Calculated properties

[r2SCAN+rVV10] trigonal SrPb2Te3 (strontium lead telluride) in P-3m1, in the unit cell of SrSn2Te3: calculated Eg^dir = 1.483 eV
[GGA-PBEsol] tetragonal intermetallic Ru2CoPt4Cu in P4/mmm: formation enthalpy = 0.1 eV/atom
[B1WC] orthorhombic Ba2 Ca1 O1 P2 Sr1 in Immm: calculated band gap = 1.2 eV
[HISS] CH6F6N3Bi in R-3m: calculated band gap = 3.1 eV
[DFT-LDA] Ti3AuIn2 in P4/mmm (remark: doubtful: it includes the strain energy of another functional's geometry): formation enthalpy = -0.3 eV/atom
[r²SCAN] tetragonal C5 Nb2 Si3 in I-4m2: crystal density = 4.619 g/cm³, mean nearest-neighbor separation = 1.950 Å, a = 3.195 Å, c lattice constant = 23.25 Å, mean bond length between the Nb site and its 4 nearest neighbours = 2.072 Å
[GGA-PBEsol] double perovskite barium calcium tungsten oxide in Fm-3m: Poisson's ratio (Hill) = 0.271, polycrystalline longitudinal sound velocity = 5.638 km s⁻¹, aggregate shear-wave velocity VS = 3.158 km s⁻¹, ΘD (elastic) = 427.8 K
[LDA (VWN)] Sc2Sb2Se3Te3 in Pm: calculated band gap = 0.4 eV
[HSE] trigonal Sr3Mg2Cu2As4 (strontium magnesium copper arsenide) in P-3m1: calculated band gap = 1.1 eV
[r²SCAN] tetragonal B1 Mg1 N3 Sr2 in P4/mmm: mh* (harmonic average over directions) = 0.887 m₀
[DFT-LDA] cubic Cs2KVBr6 (cesium potassium vanadium bromide) in Fm-3m, FM spin arrangement: spin polarization ratio near the Fermi energy = 100 %, largest on-site spin moment = 1.910 μ_B
[GGA-PBEsol] tetragonal LaAgN (lanthanum silver nitride) in P4/nmm: density of electronic states g(E) within roughly 0.2 eV on either side of the Fermi level = 0.642 states/eV per atom
[r²SCAN] hexagonal As1 Ba2 Cu2 P1 in P-6m2: R(589 nm) = 40.94 %, optical constant n at 589 nm = 3.703, extinction coefficient k at 589 nm = 1.720, extinction coefficient k at 193 nm = 1.791
[HSEsol] Ta3Co7FeAl in P3m1: density of electronic states g(E) within roughly 0.4 eV on either side of the Fermi level = 0.464 states/eV per atom, spin polarization ratio near the Fermi energy = -10.82 %, largest on-site spin moment = 3.071 μ_B
[r²SCAN] TaRu in P4/mmm, +1% biaxial strain in the (100) plane, other dimensions held: calculated band gap = 0.0 eV
[HSE] tetragonal Lu5 S1 Se4 in I4/mmm, -2% (001) biaxial strain: density of electronic states g(E) within roughly 0.2 eV on either side of the Fermi level = 0.267 states/eV per atom
[MACE-MPA-0 (machine-learned potential)] trigonal intermetallic IrAgCu2Al4 in P3m1: volume = 15 Å³/atom
[r²SCAN] Fe3Co2PtNi2 in Fmmm (remark: doubtful: it relaxed to a cell whose proportions differ from the given one's by over 8%): calculated band gap = 0.0 eV
[HSE] tetragonal HgTa2O6 (mercury tantalum oxide) in P42/mnm, -1.5% (001) biaxial strain: strain component in the direction normal to (001) = 1.526 %
[DFT-LDA] tetragonal Cs1 H1 I2 in I4/mcm, -0.5% axial strain in the [100] direction: calculated Eg^dir = 3.711 eV
[HSE] tetragonal intermetallic Hf4MnPd3 in P4/mmm: volume = 18 Å³/atom
[r²SCAN] orthorhombic yttrium oxyorthosilicate in Pnma: calculated band gap = 5.1 eV [measured: Y2SiO5 (C2/c): optical gap 6.69 eV (8 K)]
[OFR2] tetragonal intermetallic Ti4FeAl5 in P4/mmm: R(589 nm) = 51.21 %, optical constant n at 589 nm = 3.260, extinction coefficient k at 589 nm = 2.929, optical constant n at 193 nm = 1.846, extinction coefficient k at 193 nm = 2.614
[GGA-PBEsol] monoclinic Mg2 P3 Sb1 Sn2 in C2: formation enthalpy = -0.2 eV/atom
[r²SCAN] K2ZrI4Br2 in I4/m: calculated band gap = 2.3 eV
[GGA-PBEsol] rhombohedral Pd3 S1 Se1 Tl2 in R3m: volume = 20 Å³/atom
[PET-OMAD-S+D3(BJ) (machine-learned potential)] C10H4F2O2S in Pnma: volume = 11 Å³/atom [measured: volume 11.22 Å³/atom (120 K, diffraction)]
[HSE] rhombohedral Ca1 Ge1 O6 P2 in R-3, in the unit cell of CaB2GeO6: calculated Eg^dir = 5.308 eV
[r²SCAN] rhombohedral intermetallic Pd2Cu3Ni2 in R3m: volume = 12 Å³/atom
[AM05] monoclinic intermetallic V2Ta2Mo3 in C2/m (remark: doubtful: it includes the strain energy of another functional's geometry): formation enthalpy = -0.1 eV/atom
[SCAN+rVV10] orthorhombic As1 Ir1 O8 Tl2 in Cmmm: density of electronic states g(E) within roughly 0.4 eV on either side of the Fermi level = 0.179 states/eV per atom, spin polarization ratio near the Fermi energy = 26.77 %, largest on-site spin moment = 0.822 μ_B
[HSE06+BSE] LiAgC2 in P-6m2, +3% biaxial strain in the (0001) plane, other dimensions held: binding energy Eb of the lowest-energy direct exciton = 0.499 eV, energy of the lowest optically active exciton = 3.026 eV, n(589 nm) with excitonic effects = 2.345